Computed values

A neutral Al vacancy defect (next to 2 As and 2 P) in ordered AlP$_{0.2}$Sb$_{0.2}$As$_{0.6}$ (P1) (simulation box of 30 atoms) was studied in hybrid DFT (HSE06), where its maximum site-projected spin moment equals 0.244 Bohr magnetons.
Within r2SCAN+rVV10, beta-manganese pyrovanadate is found to have a maximum site-projected spin moment of 3.972 Bohr magnetons. Measurements on Mn2V2O7 (alpha, triclinic, P-1) find an ordered moment of 5.19 μB (single crystal, for Mn, 4 K, single-crystal neutron diffraction refinement).
Within PBE+U, a sheet of Cr4O4Br3Cl is found to have a maximum site-projected spin moment of 2.966 Bohr magnetons.
Within optB88-vdW, Ca2 Cl1 Fe1 O3 (P4/nmm) is found to have a maximum site-projected spin moment of 3.469 Bohr magnetons. In the lab, it shows an ordered moment of 3.89 μB (for Fe, 4 K, neutron powder diffraction).
A (001)-oriented film of yttrium mononitride (approximately 7 Å thick, with Gd on the outermost Y sites) was studied in PBEsol+U, where its maximum site-projected spin moment equals 7.024 Bohr magnetons.
Within PBE+U, Al1 Cr2 O6 V1 (R3) (remark: not the ground state) is found to have a maximum site-projected spin moment of 2.989 Bohr magnetons.
ordered CrTa$_{0.5}$Nb$_{0.5}$O$_{4}$ (C222) was studied in DFT (PBEsol), where its maximum site-projected spin moment equals 2.387 Bohr magnetons.
A sheet of CrOBr (Pmmn) (1 layer) was studied in rev-vdW-DF2, where its maximum site-projected spin moment equals 2.838 Bohr magnetons.
Within DFT (PBEsol), a Ga dopant on a Pb site in lead(II) fluoride (Immm) (biaxial ε$_{∥}$ = +1.6% on (110), doping level 1/8) is found to have a maximum site-projected spin moment of 0.343 Bohr magnetons.
Within DFT (PBE), an O4 Ta1 Ti1(110) slab (I4$_{1}$md) (9.5 Å thin film) is found to have a maximum site-projected spin moment of 0.655 Bohr magnetons.
A neutral interstitial H atom in ordered Rb$_{0.75}$Na$_{0.25}$MgF$_{3}$ (Im-3m) (simulation box of 40 atoms) was studied in DFT (PBE) (remark: doubtful), where its maximum site-projected spin moment equals 0.653 Bohr magnetons.
A N dopant on an O site (site 2 of 3) in ordered Hf$_{0.25}$Ti$_{0.75}$O$_{2}$ (C222) (site fraction 1/24) was studied in DFT (LDA), where its maximum site-projected spin moment equals 0.688 Bohr magnetons.
Within DFT (LDA), Al9 Ga3 N1 O17 (P1) is found to have a maximum site-projected spin moment of 0.884 Bohr magnetons.
Within HSEsol, a neutral Sb vacancy in Li3Sb (Fm-3m) (32-atom cell) is found to have a maximum site-projected spin moment of 0.009 Bohr magnetons.
Within DFT (PBEsol), a (100)-oriented film of Ag3 Ni2 (approximately 8 Å thick, with Cu on the outermost Ag sites) is found to have a maximum site-projected spin moment of 0.220 Bohr magnetons.
Within DFT (LDA), Mn substituting for Cu (next to 6 Cu and 6 Rh) in Rh3AgCu4 (P3m1) (25% Mn) (remark: doubtful) is found to have a maximum site-projected spin moment of 0.002 Bohr magnetons.